TiTa2Mo in Pm-3m
functional: EAM (force field)
arithmetic mean of the Voigt and Reuss shear moduli: 65.94 GPa
E_VRH: 175.8 GPa
highest phonon frequency at q = 0 for the cell used in the calculation: 255.6 cm⁻¹
total-energy difference E − E(ordered Fm-3m): -1.244 meV/atom
Voigt-Reuss-Hill Poisson ratio ν_VRH: 0.333
longitudinal acoustic velocity (polycrystalline average): 4.655 km s⁻¹

Mn3Sn in Fm-3m, uniaxial strain ∥ [001]: -4.5%
functional: rVV10
remark: not the ground state; doubtful
net magnetic moment μ: 0.3 μ_B/atom

Ruddlesden-Popper Ba2ZrO4 in I4/mmm
functional: HSE06
remark: doubtful: two programs disagree under PBEsol
d_min(Ba–first shell): 2.622 Å

In4SiS4 in Cc, uniaxial strain ∥ [010]: +2%
functional: PBEsol
hole effective mass mh* harmonically averaged over directions: 0.294 m_0
E_strained − E_unstrained: 0.745 meV/atom
applied uniaxial stress (σ > 0 for tension): 0.513 GPa

LaOBr in P4/nmm
functional: M05
calculated Eg: 6.5 eV
experiment: band gap 5.35 eV (powder, diffuse reflectance)

In3B2As2Sb3 in Cm
functional: PET-OMAD-S (machine-learned potential)
mean atomic volume: 24 Å³/atom

Co2FeAl in Fm-3m, +0.8% biaxial strain in the (110) plane
functional: PBEsol
mean atomic volume: 11 Å³/atom

AgAlS2 in P3m1, +3% shear strain between [1-100] and [0001]
functional: TASK
remark: doubtful
conduction-band effective mass: 0.27 m_0

LaBiIn2O6 in Pmn21, -1% biaxial strain parallel to (010)
functional: PET-OMAD-S (machine-learned potential)
mean atomic volume: 14 Å³/atom

NbVBr6 in Fm-3m
functional: SCAN
net magnetic moment μ: 0.2 μ_B/atom

Sc3YGaN5 in Imm2
functional: LDA
hole effective mass mh* harmonically averaged over directions: 0.402 m_0

Sc2In2P3F3 in C2, under uniaxial strain of +3% in the [010] direction, other dimensions fixed
functional: PBEsol
hole effective mass mh* harmonically averaged over directions: 1.169 m_0
E_strained − E_unstrained: 3.621 meV/atom
applied uniaxial stress (σ > 0 for tension): 2.181 GPa

Ba2PtNiS6 in Fm-3m, at 1 GPa
functional: r2SCAN
calculated Eg: 0.0 eV

TaTi2O6 in P-31m, P-31m configuration, 33% heteroatomic pairs
functional: HSE06
net magnetic moment μ: 0.1 μ_B/atom

C5H10N2O5 in C2/c, at 1.5 GPa
functional: rVV10
remark: doubtful
conduction-band effective mass: 6.08 m_0

Pt2Pd2Fe5 in C2/m
functional: EAM (force field)
lowest Γ-point phonon frequency excluding acoustic modes (imaginary reported as negative): 79.54 cm⁻¹

cubic NaTaO3 in Pm-3m
functional: GW (G0W0@PBE)
calculated Eg: 3.6 eV
experiment: NaTaO3 (perovskite, Pnma): band gap 4.0 eV (powder, diffuse reflectance)

PtCu in Cmmm
functional: vdW-DF3-opt1
remark: doubtful: it includes the strain energy of another functional's geometry
heat of formation: -0.1 eV/atom

SrO2 in I4/mmm, -2% uniaxial strain along [100]
functional: r²SCAN+SOC
E_strained − E_unstrained: 2.664 meV/atom
applied uniaxial stress (σ > 0 for tension): -3.039 GPa

VNiBi in P63/mmc
functional: SevenNet-0 (machine-learned potential)
remark: not the ground state
mean atomic volume: 17 Å³/atom

AgHg2AlSe4 in I-42m
functional: PET-OMat-S (machine-learned potential)
remark: without LO-TO splitting
top zone-centre optical mode: 323 cm⁻¹

Cu4CdHgBr8 in Amm2
functional: SCAN+rVV10
hole effective mass mh* harmonically averaged over directions: 0.857 m_0

Sr2TeBr2 in R-3m
functional: r²SCAN+rVV10
conduction-band effective mass: 0.58 m_0

Sr2LaMn2O7 in I4mm, spin-polarized, FM
functional: PBEsol
net magnetic moment μ: 0.6 μ_B/atom

CdAl8 in I4/mmm
functional: PET-MAD-S 1.6 (machine-learned potential)
lowest Γ-point phonon frequency excluding acoustic modes (imaginary reported as negative): 92.41 cm⁻¹

PdNiCuSn in Pmmm
functional: N12
calculated Eg: 0.0 eV

C18H4Cl4As4S4 in P-1, uniaxial strain ∥ [001]: +1.5%
functional: r²SCAN+D3(BJ)
mean atomic volume: 16 Å³/atom

C7H12Cl6N6O6 in C2, P = 2 GPa
functional: vdW-DF-cx
calculated Eg: 3.5 eV

Hf2Ir2Co2InSi in P-4m2
functional: PET-OMat-S (machine-learned potential)
B0: 166 GPa

Ca2C in Fm-3m
functional: HSE06
mean atomic volume: 21 Å³/atom

AuBiOS in Cmme
functional: BLYP
remark: doubtful: it includes the strain energy of another functional's geometry
heat of formation: -0.5 eV/atom

BeTiIrAl in F-43m
functional: N12
remark: doubtful
static dielectric constant: 40